DFT results

PtCo₆Fe₅ (Pmmm); PET-OMat-S (machine-learned potential) (remark: without LO-TO splitting); top zone-centre optical mode 300 cm-1
ordered AlAs₀.₅Sb₀.₅ (R3m), keeping the Ga₂AsSb lattice; DFT-PBEsol; calculated band-gap energy 0.6 eV
ordered InTe₀.₅S₀.₅ (Ima2), -1% uniaxial strain parallel to [100]; DFT-r2SCAN; a-axis length 6.783 Å; cell length b 8.403 Å; cell length c 8.341 Å; density ρ 5.439 g/cc; average nearest-neighbor distance 2.800 Å; smallest first-neighbour distance of sulfur 2.493 Å
1T-HfSe₂; rev-vdW-DF2; conduction-band effective mass 0.44 mₑ
TiVO4 (I-4m2); DFT-PBE; DOS within ~0.2 eV of EF 0.534 states/eV per atom; spin polarization near the Fermi level 98.01 %; maximum local spin moment 1.115 μB
orthorhombic tridymite (SiO₂) (C222₁), (001) plane strained biaxially by -1.2%; PET-MAD-S 1.6 (machine-learned potential); cell volume per atom 14 Å3/atom; vs expt.: unstrained SiO2 (C2221): volume = 15.08 Å³/atom (diffraction)
Cu₂Pt₂Co (R3m), +3% uniaxial strain parallel to [112̄0]; EAM (force field); cell volume per atom 13 Å3/atom
La₂SSe₂ (P6̄m2); DFT-PBE; a-axis length 4.635 Å; cell length c 9.438 Å; density ρ 4.424 g/cc; average nearest-neighbor distance 2.924 Å
Ga6TeSe2S3, sheet, -1.6% uniaxial strain along a shortest lattice vector; DFT-r2SCAN (remark: doubtful); electron affinity (EA) 3.8 eV
CaF2-type CoSi₂, +2.4% uniaxial strain parallel to [111]; DFT-PBEsol; calculated band-gap energy 0.0 eV
CsAsBr₄ (Cmmm), keeping the CsAsI₄ lattice; DFT-PBEsol; calculated min. direct gap 1.421 eV
GeSi₃C₃Sn (P3m1); PBE+D3(BJ); formation enthalpy 0.3 eV/atom